DFT results

Compound  Symmetry  System  Functional  Remark  Cell volume per atom [Å3/atom]  lab value
In2PSb  P3m1  P3m1 configuration, 25% heteroatomic pairs  r²SCAN  -  30  -
ZrTiSi2  Pmn21  -1.5% uniaxial strain along [010]  PET-OMAD-S (machine-learned potential)  -  16  -
NbV3Si4  Pmmm  -  GGA-PBEsol  -  13  -
HfZrVN3  P3m1  -  r²SCAN  doubtful  11  -
TlAuNBi  R3m  at 3 GPa  r²SCAN  -  23  -
Li2PbNb2O7  I4/mmm  -  r²SCAN  -  12  -
In2PBi  R3m  -2.4% uniaxial strain along [11-20]  vdW-DF  -  35  -
Ba2Si (dibarium silicide)  Fm-3m  -  GGA-PBEsol  -  40  -
InGa3O6  R3  ε_biax = +3% in the (0001) plane  CHGNet 0.3.0 (machine-learned potential)  -  11  -
Sn2Si  Imma  uniaxial strain ε = -0.5% along [010]  GGA-PBE  -  30  -
CdSe (cadmium(II) selenide)  Cmcm  -  rev-vdW-DF2  -  25  CdSe (P63mc): volume 28.05 Å³/atom (diffraction)
MgCd2CoO4  Cm  -  SevenNet-l3i5 (machine-learned potential)  -  15  -
AuCu3-type ScIn3  Pm-3m  -  WC  -  22  volume 22.18 Å³/atom (diffraction)
AuCuSn2  P3m1  uniaxial strain ε = +1% along [0001]  PET-OMat-S (machine-learned potential)  -  22  -
Ba2ZrTiO6  Pmm2  ε_biax = +0.5% in the (010) plane  GGA-PBE  -  14  -
K4AsF  R-3m  -  PBE+D3(BJ)  -  29  -
W3Mo  P2/m  -  SevenNet-l3i5 (machine-learned potential)  -  16  -
Pd3AgCuIn  P3m1  -  GGA-PBEsol  -  15  -
SnGe3Si12  R3m  ε_biax = -1.5% in the (0001) plane  GGA-PBEsol  -  21  -
GeSi7  Cmm2  at a pressure of 1.5 GPa  GFN1-xTB (tight binding)  -  23  -
CuAu-type InGaAs2  -  -  GGA-PBE  -  27  -
HfTiS4  P-3m1  -  PBE+D3(BJ)  -  20  -
Ag2Cu2Al  Immm  ε_biax = +1.2% in the (100) plane  GGA-PBE  -  15  -
KLaHf2O6  P4/mmm  -  LDA  -  13  -
TiSiO4  C2  -  GGA-PBE  -  21  -
HfNbN2  P-6m2  -  GGA-PBE  -  11  -
CaH2 (calcium dihydride)  P42/mnm  at a pressure of 16 GPa  GGA-PBE  -  11  CaH2 (Pnma) at ambient pressure: volume 12.23 Å³/atom (293 K, diffraction)
K2AgInCl6  Fm-3m  -  r²SCAN  -  28  -
Sc3GaO6  R3  ε_biax = -1.5% in the (11-20) plane  r²SCAN  -  11  -
6R-calcium disilicide  -  -  LAK  -  22  CaSi2 (P-3m1): volume 22.25 Å³/atom (diffraction)
Mg2CeCu9  P63/mmc  ε_biax = -3% in the (11-20) plane  LDA  -  13  -
WNbCSi  R3m  ε_biax = +2.4% in the (0001) plane  r²SCAN  -  14  -